DFT results

We ran PW91 on a two-dimensional crystal of TiMo2S6 and found that its DOS within ~0.2 eV of EF is 0.263 states/eV per atom.

We ran PET-MAD-S 1.6 (machine-learned potential) on wurtzite InN and found that its C44 is 48.53 GPa, its Poisson's ratio (Voigt–Reuss–Hill average) is 0.327, its Vickers hardness predicted by an empirical model is 8.238 GPa, its longitudinal sound velocity vl (polycrystalline) is 5.551 km s⁻¹, its transverse acoustic velocity vT in polycrystalline form is 2.816 km s⁻¹ and its ΘD (elastic) is 376.5 K. Experimentally, it has a Vickers hardness of 11.2 GPa and a Debye temperature of 660 K (298 K). Experimentally, InN (P63mc) has a C44 of 55 GPa (film, grazing-incidence inelastic x-ray scattering).

We ran DFT (PBE) on MgSe (P63mc) and found that its static k value is 7.3.

We ran DFT (PBE) on Sn4PbS3Te2 (R3m) (remark: doubtful: the gap is so narrow that the bands may be crossed or inverted) and found that its calculated electronic band gap is 0.10 eV.